formula & symmetry & functional & remark & result & expt. \\
\hline
PbF2 & Fm-3m & OFR2 & without LO-TO splitting & highest zone-center phonon 251 cm-1 & highest zone-centre phonon 257 cm⁻¹ (300 K, Raman scattering) \\
Li3BO3 & P21/c & HSEsol & - & volume 8 Å³/atom & volume 8.74 Å³/atom (diffraction) \\
hexagonal Ce$_{2}$O$_{3}$ & - & HSE06+D3 & - & lattice constant a 3.839 Å; lattice constant c 5.976 Å & a = 3.889, c = 6.054 Å (hexagonal, precipitate in Ti alloy) \\
La$_{3}$Te$_{4}$ & I$\bar{4}$3d & r2SCAN & - & lattice constant a 9.716 Å & a = 9.619 Å (diffraction) \\